rev-vdW-DF2 run on HfZrTi4N6 (C2), +2.25% shear strain between [001] and [010] finished: N(E) within ~0.4 eV of EF = 0.410 states/eV per atom
PBEsol run on Y3ReO8 (Cmcm) finished: me* = 1.65 m₀
PBE+D3(BJ) run on WMo3S6Se2 (Pm) finished: theoretical density = 6.335 g/cm³, avg. NN distance rNN = 2.420 Å, unit cell dimension a = 5.506 Å, lattice parameter b = 3.183 Å, cell length c = 12.29 Å, lattice angle β of the conventional cell = 90.03 deg
PBEsol run on MgSnS3 (P1) (remark: doubtful: it relaxed to a cell whose proportions differ from the given one's by over 8%) finished: directionally averaged hole effective mass (harmonic mean) = 0.892 m₀
PBEsol run on In6WO12 (R-3), uniaxially strained by +1% along [1-100] finished: volume = 12 Å3/atom [experimental value: unstrained In6WO12 (R-3): volume 12.19 Å³/atom (diffraction)]
HSE06 run on K2TlScBr6 (Fm-3m), at 2 GPa finished: theoretical energy gap = 3.4 eV
PBE run on Sr2ZnS3 (Pnma), (001) in-plane biaxial strain of -2.4% finished: me* = 0.47 m₀
PET-OMat-S (machine-learned potential) run on SrY2Si2 (P4mm) (remark: without LO-TO splitting) finished: top zone-centre optical mode = 297 cm⁻¹
PET-OMAD-S (machine-learned potential) run on NbAl2 (I4/mmm), at 9 GPa finished: volume = 15 Å3/atom
PBEsol run on Fe2Ni (I4/mmm), under 3 GPa finished: theoretical energy gap = 0.0 eV
PBE run on CoPtCu (I4mm) finished: theoretical energy gap = 0.0 eV
PBE run on La2YLuO6 (Pm), uniaxially strained by -2% along [001] finished: volume = 15 Å3/atom
PET-OMAD-S (machine-learned potential) run on LaZnPO (P4/nmm), (100)-plane biaxial strain: +1%, cell clamped out of plane finished: energy difference ΔE with respect to the unstrained lattice = 1.328 meV/atom, average in-plane stress (σxx + σyy)/2 (tensile > 0) = 1.189 GPa
MACE-MPA-0 (machine-learned potential) run on Cu3NbSe2S2 (Cmm2), (001) in-plane biaxial strain of +0.5% finished: volume = 23 Å3/atom
PBE run on BiSbSe3, ultrathin sheet finished: valence band maximum below the vacuum level = 5.6 eV
revPBE run on Ti5Cr2N7 (C2/m), ordered, space group C2/m, 48% unlike pairs (remark: doubtful: it includes the strain energy of another functional's geometry) finished: E_rel (reference: C2/m ordering, 38% unlike pairs) = -6.793 meV/atom
PBE run on WRuO4 (Cmmm), (010) in-plane biaxial strain of -3% finished: maximum distance from O to its first-shell neighbors = 2.026 Å, relative change in the (010) interplanar spacing = 1.162 %
PBEsol run on MoC (P63/mmc), using the MoN cell parameters finished: N(E) within ~0.4 eV of EF = 0.336 states/eV per atom
HSE06 run on SrFCl (P4/nmm), using the SrFBr cell parameters finished: theoretical energy gap = 6.8 eV
WC run on TaMoC2 (R-3m) finished: N(E) within ~0.2 eV of EF = 0.448 states/eV per atom, average Fermi velocity = 5.657 10⁵ m/s
HSEsol run on FeBiSbTe4, ultrathin sheet finished: theoretical energy gap = 0.0 eV
BLYP run on TiCr2Ge6 (C222), (001) in-plane biaxial strain of -4.5% finished: volume = 15 Å3/atom
PBEsol run on CoAg2Cu (P2/m), +1.6% biaxial strain in the (010) plane (remark: doubtful) finished: average in-plane stress (σxx + σyy)/2 (tensile > 0) = 3.796 GPa
MS2 run on purple plague (AuAl2), under 8 GPa finished: volume = 17 Å3/atom [experimental value: AuAl2 (Fm-3m) at ambient pressure: volume 18.00 Å³/atom (diffraction)]
SevenNet-l3i5 (machine-learned potential) run on RuCo7 (Amm2) finished: formation energy per atom = 0.0 eV/atom
PBEsol run on antiperovskite Sc3InN (Pm-3m), (001) in-plane biaxial strain of -4.5% (remark: without LO-TO splitting) finished: top zone-centre optical mode = 616 cm⁻¹
PBE+D3 run on GaAlSb2 (P-4m2) finished: volume = 30 Å3/atom
GFN1-xTB (tight binding) run on Al7P3As4 (C2), (001) in-plane biaxial strain of +2% finished: energy difference ΔE with respect to the unstrained lattice = 5.747 meV/atom, average in-plane stress (σxx + σyy)/2 (tensile > 0) = 2.095 GPa
LDA run on CdAs2 (I4122), (001) in-plane biaxial strain of +2% (remark: doubtful: the gap is so narrow that the bands may be crossed or inverted) finished: theoretical minimum vertical band gap = 0.689 eV
PET-OMat-S (machine-learned potential) run on Y3Sc2InN6 (Cm) finished: lowest ω_opt(Γ) (< 0 if imaginary) = 102.2 cm⁻¹
LDA run on rocksalt PbS, uniaxially strained by -1.5% along [001] (remark: without LO-TO splitting) finished: top zone-centre optical mode = 113 cm⁻¹ [experimental value: unstrained PbS (Fm-3m): highest zone-centre phonon 65.04 cm⁻¹ (300 K, zone-centre TO phonon)]
PBE run on scheelite-type LuVO4 (I41/a) finished: theoretical energy gap = 2.5 eV [experimental value: LuVO4 (I41/amd): band gap 3.79 eV (normal-incidence reflectance maximum)]